Ba3PbTa2O9 (P-3m1) was studied in AM05, where its computed lowest direct band-gap energy E_dir equals 2.769 eV. Within HISS+SOC, chalcopyrite copper thiogallate (-3% [110] uniaxial strain) is found to have a computed lowest direct band-gap energy E_dir of 2.928 eV, a ΔE vs. the undeformed cell of 5.805 meV/atom and a uniaxial stress (tension positive) of -3.329 GPa. Measurements on unstrained CuGaS2 (chalcopyrite, I-42d) find a band gap of 2.43 eV. Within DFT-HSE06, HgSiF₆ (mercuric silicofluoride) (R3̄) is found to have a computed lowest direct band-gap energy E_dir of 5.535 eV. Within DFT-HSE06, ordered Cs₁.₅Rb₀.₅Te (P4̄m2) (-1.5% equibiaxial strain in (001)) is found to have a computed lowest direct band-gap energy E_dir of 2.591 eV, a ΔE vs. the undeformed cell of 1.607 meV/atom and a ⟨σ∥⟩ (tension positive) of -0.298 GPa. BBaO₃ (P1) was studied in DFT-HSE06, where its computed lowest direct band-gap energy E_dir equals 5.888 eV. BaCu₂S₂ (I4₁/amd) (-2% equibiaxial strain in (001)) was studied in DFT-HSE06, where its computed lowest direct band-gap energy E_dir equals 2.694 eV. When unstrained BaCu2S2 (α, Pnma) is measured, the band gap is 2.3 eV. hexagonal perovskite barium nickel trioxide (+2% equibiaxial strain in (0001)) was studied in rev-vdW-DF2, where its computed lowest direct band-gap energy E_dir equals 1.290 eV. Within PBE0, Al₃GaP₃Sb (P3m1) is found to have a computed lowest direct band-gap energy E_dir of 1.230 eV. Within HSEsol, Hg2Ge2P3Sb (C2) is found to have a computed lowest direct band-gap energy E_dir of 0.445 eV and a hole conductivity effective mass (directional harmonic mean) of 0.079 m₀. Within DFT-HSE06, In6AlAs6P (R3m) is found to have a computed lowest direct band-gap energy E_dir of 0.669 eV. Ga2BP3 (P3m1) (-0.75% biaxial strain in the (0001) plane) was studied in LMBJ, where its computed lowest direct band-gap energy E_dir equals 1.637 eV. Within DD-PBE0, AlPSi (R3m) is found to have a computed lowest direct band-gap energy E_dir of 2.398 eV. Within DFT-HSE06, AlO₄W (C2/m) (+1.5% shear, axes [100] and [010]) is found to have a computed lowest direct band-gap energy E_dir of 2.393 eV, a ΔE vs. the undeformed cell of 1.080 meV/atom and a shearing stress of 2.334 GPa. As₃Cs₂K₂Mg₄Sb (I4mm) was studied in evGW0@PBEsol, where its computed lowest direct band-gap energy E_dir equals 1.723 eV. Within GW (G0W0 from HSE06), AlN₃Sc₂ (Immm) (pressure: 5 GPa) is found to have a computed lowest direct band-gap energy E_dir of 3.130 eV. CdMgSTe (P3m1) (+1% [0001] uniaxial strain, lateral dimensions fixed) was studied in WC, where its computed lowest direct band-gap energy E_dir equals 0.511 eV.